PET-OMAD-S (machine-learned potential) predicts that AuBaSb (space group P6$_3$/mmc) has a V/N of 30.1 Å³ per atom. In the lab, it shows a volume of 30.23 Å³/atom (diffraction).
GGA-PBEsol gives Ti2VCN2 (space group P3m1) a V/N of 9.1 Å³ per atom.
DFT-LDA gives D022 Al$_3$Ta a V/N of 15.2 Å³ per atom. As measured, it has a volume of 15.75 Å³/atom (293 K, diffraction).
GGA-PBE gives ZnBeS$_2$ (space group P$\bar{4}$m2) a V/N of 17.2 Å³ per atom.
GGA-PBE gives AlCo$_2$Nb (space group P4/mmm) a V/N of 12.9 Å³ per atom.
r²SCAN gives AlB2-type HfB2 (space group P6/mmm) (-0.8% uniaxial strain along [0001]) a V/N of 9.8 Å³ per atom. In the lab, unstrained HfB2 (P6/mmm) shows a volume of 9.90 Å³/atom (diffraction).
GGA-PBEsol predicts that AlScN$_2$ (space group P$\bar{4}$m2) has a V/N of 12.3 Å³ per atom.
r²SCAN predicts that epsilon-Ti$_2$N (uniaxially strained by +2.4% along [110]) has a V/N of 12.5 Å³ per atom. In the lab, unstrained Ti2N (P42/mnm) shows a volume of 12.37 Å³/atom (diffraction).
MEAM (force field) predicts that Li (space group Im$\bar{3}$m) has a V/N of 22.0 Å³ per atom. Measurements on it find a volume of 21.05 Å³/atom (20 K, diffraction).
GGA-PBEsol predicts that Li$_2$YB$_2$C (space group I4/mmm) has a V/N of 12.5 Å³ per atom.
LAK predicts that Ni$_2$YSi$_2$ (space group I4/mmm) has a V/N of 15.2 Å³ per atom. When it is measured, the volume is 14.97 Å³/atom (diffraction).
PET-OMAD-S (machine-learned potential) predicts that AlB2-type TiB$_2$ (pressure: 7.5 GPa) has a V/N of 8.1 Å³ per atom. As measured, TiB2 (P6/mmm) at ambient pressure has a volume of 8.59 Å³/atom (diffraction).
PBE+SOC predicts that hexagonal WC (space group P$\bar{6}$m2) has a V/N of 10.5 Å³ per atom. In experiments on it, the volume is 10.32 Å³/atom (diffraction).
PET-OMat-S (machine-learned potential) predicts that NbSiAs (space group P4/nmm) (-1.2% biaxial strain in the (001) plane) has a V/N of 16.2 Å³ per atom. Experimentally, unstrained NbSiAs (P4/nmm) has a volume of 16.04 Å³/atom (diffraction).
LAK gives rutile SnO$_2$ (pressure: 4 GPa) a V/N of 12.0 Å³ per atom. In the lab, SnO2 (P42/mnm) at ambient pressure shows a volume of 11.91 Å³/atom (diffraction).
MEAM (force field) gives hcp Mg (pressure: 2 GPa) a V/N of 22.1 Å³ per atom. In experiments on Mg (P63/mmc) at ambient pressure, the volume is 23.24 Å³/atom (diffraction).